Simulation summary

HSE06+D3 run on Swarts reagent (SbF3) (Ama2, no. 40), 1.5 GPa finished: calculated band-gap energy = 5.65 eV [experiment: SbF3 (Ama2) at ambient pressure: optical gap 4.3 eV (UV-vis-NIR absorption edge)]
DFT-PBEsol run on Zr3Ir2PdAl3 (P-62m, no. 189) finished: calculated band-gap energy = 0.00 eV
DFT-HSE06 run on Na4BaSb2 (R-3m, no. 166) finished: calculated band-gap energy = 1.35 eV
DFT-HSE06 run on VMoIrAu (Pmmm, no. 47), lattice fixed to that of VMoIrRh finished: calculated band-gap energy = 0.00 eV
r²SCAN0 run on Mg2TiGeO6 (R3, no. 146) finished: calculated band-gap energy = 6.10 eV
evGW@r²SCAN run on ordered ZnS0.25Te0.75 (Pmm2, no. 25) finished: calculated band-gap energy = 2.33 eV
BLYP run on CaIn2O4 (Cmcm), +1.5% biaxial strain in the (100) plane finished: calculated band-gap energy = 1.22 eV [experiment: unstrained CaIn2O4 (Pnma): band gap 3.2 eV (powder, approximate, RuO2-loaded photocatalyst)]
DD-RSH-CAM run on scheelite-type yttrium vanadate, (100) biaxial strain, ε = -3% finished: calculated band-gap energy = 5.58 eV [experiment: unstrained YVO4 (I41/amd): optical gap 4.0 eV (absorption edge, approximate)]
N12-SX run on CaPdAuGa (R3m) finished: calculated band-gap energy = 0.00 eV
mBEEF run on Ca2MgO3 (Immm, no. 71) finished: calculated band-gap energy = 4.98 eV
DFT-HSE06 run on Mg3Be3Se4Te2 (P3m1, no. 156) finished: calculated band-gap energy = 2.13 eV
DFT-HSE06 run on ordered K2NaAs0.5P0.5 (P-6m2, no. 187) finished: calculated band-gap energy = 0.82 eV